Calculated properties

PBE+D3(BJ) run on CdMgSSe(11-20) surface (space group P3m1), d_slab = 12.5 Å finished: electron affinity = 3.92 eV
PW91 run on SnSi3Ge4 (space group P-43m) (remark: doubtful: it includes the strain energy of another functional's geometry) finished: energy relative to the composition-weighted average of SnGe and SiGe in their F-43m forms = 40.18 meV atom⁻¹
SevenNet-0 (machine-learned potential) run on CdSnTe2(11-20) surface (space group R-3m), d_slab = 4.3 Å finished: specific surface energy = 0.06 J/m^2
optB88-vdW run on Hf2ZrO6 (space group C222) finished: calculated band gap = 4.38 eV
LDA run on Na4SeS5 (space group Cm) finished: formation energy per atom = -0.78 eV per atom
MACE-MPA-0 (machine-learned potential) run on CsRbH4P2O8 (space group Pm) (remark: doubtful: the cell and its end members may not have kept one structure) finished: energy relative to the composition-weighted average of CsH2PO4 and RbH2PO4 in their P21/m forms = 1.704 meV atom⁻¹
rev-vdW-DF2 run on Ge2SeS (space group Pmc21), sheet, 2 layers (remark: doubtful) finished: ionisation energy = 4.76 eV; vs expt.: Ge2SeS (alloy, Pnma): ionisation energy = 5.6 eV (XPS)
PET-OMat-S (machine-learned potential) run on ZnHg2STe2 (space group Imm2), neutral missing Zn atom, 30-atom supercell, referenced to the pure elements finished: defect formation energy = 1.79 eV
PBEsol run on Sn3SiGe4 (space group P-43m), Ga substituting for Si, 1 in 4 finished: a-axis lattice constant = 5.977 Å, average distance from the impurity site to the 4 nearest atoms = 2.485 Å, relative change in mean atomic volume = 0.375 %
PBE run on Ni2SiGe(010) surface (space group Pmc2_1), d_slab = 11.5 Å finished: WF = 4.33 eV
PBE run on B1 BaTe(110) surface, d_slab = 22.6 Å finished: specific surface energy = 0.50 J/m^2
LDA run on GaAlSb2 (space group R3m), Zn substituting for Ga, 1 in 7 finished: a-axis lattice constant = 4.296 Å, c lattice constant = 21.14 Å, average distance from the impurity site to the 4 nearest atoms = 2.589 Å, relative change in mean atomic volume = -0.418 %
WC run on ScMg (space group P4/mmm) finished: calculated band gap = 0.00 eV
r²SCAN run on ZrO2 (space group Pnma), (001) surface, 19.4 Å film finished: ionisation energy = 6.40 eV
PET-MAD-S 1.6 (machine-learned potential) run on NiCoTiSi6 (space group P3m1), Ge incorporated on the Si sublattice (next to 3 Co, 6 Si and 1 Ti), substitution level 1/24 finished: ΔE_sub = 0.57 eV
PBEsol run on SnGeSe4, atomically thin sheet finished: ionisation energy = 5.73 eV
vdW-DF-C09 run on Zn2Sn3MgO6 (space group Pm), neutral missing Sn atom (site 3 of 3), 24 atoms/cell finished: calculated largest gap near EF = 0.533 eV, calculated energy gap between occupied and unoccupied states = 0.533 eV
PBE run on AlGaNAs(11-20) surface (space group P3m1), d_slab = 3.6 Å (remark: doubtful: it includes the strain energy of another functional's geometry) finished: specific surface energy = 0.29 J/m^2
SevenNet-l3i5 (machine-learned potential) run on Hf5Sc(10-10) surface (space group P-62m), d_slab = 4.8 Å finished: specific surface energy = 1.38 J/m^2
PBE run on NbSc(11-20) surface (space group P-6m2), d_slab = 4.6 Å finished: specific surface energy = 1.42 J/m^2
HSE06 run on AlSc2YN4 (space group R3m) finished: calculated largest gap near EF = 1.169 eV, calculated energy gap between occupied and unoccupied states = 1.169 eV
r²SCAN run on Al2Cu (space group P-3m1) finished: a-axis lattice constant = 2.829 Å, c lattice constant = 6.180 Å
LDA run on Sn3MgO4 (space group Amm2) finished: hole effective mass (harmonic mean over directions) = 0.769 m_0
PBEsol run on zinc-blende BeTe(110) surface, d_slab = 9.9 Å finished: electron affinity = 3.85 eV